DFT results

[DFT (PBEsol)] barium lanthanum niobium oxide Ba₂LaNbO₆ (space group No. 87), +1.6% uniaxial strain along [100]: volume = 15.9 Å³/atom [measured: unstrained Ba2LaNbO6 (C2/m): volume = 15.61 Å³/atom (300 K, diffraction)]
[hybrid DFT (HSE06)] strontium calcium oxide Sr₃CaO₄ (space group No. 65): computed band gap = 4.79 eV
[r2SCAN+D3(BJ)] CdHg₂S₂Se (space group No. 36): volume = 26.5 Å³/atom
[MACE-MPA-0 (machine-learned potential)] MoAu5 (space group Cmmm) (remark: not the ground state): bulk modulus = 145 GPa
[DFT (LDA)] Heusler MnCo₂Sn, -3% biaxial strain in the (001) plane: density of states within about 0.2 eV of the Fermi level = 0.568 states/eV per atom, mean Fermi velocity = 3.529 10⁵ m/s, spin polarisation near the Fermi level = 7.49 %, largest spin moment on one atom = 2.945 μB, energy relative to the unstrained cell = 16.50 meV/atom, mean in-plane stress, positive in tension = -5.769 GPa [measured: unstrained MnCo2Sn (L2_1, Fm-3m): ordered moment = 3.6 μB (for Mn)]
[PBE0] Rb₂ZnSiTe₄ (space group No. 121): computed band gap = 2.61 eV
[HSE06+D3] H (space group I4/mmm), at 2 GPa: computed smallest direct gap = 10.44 eV [measured: H2 (solid, P63/mmc) at ambient pressure: band gap = 15.0 eV (solid molecular hydrogen)]
[DFT (r2SCAN)] InB₃P₂As₂ (space group No. 38) (remark: doubtful: the gap is so narrow that the bands may be crossed or inverted): computed smallest direct gap = 0.076 eV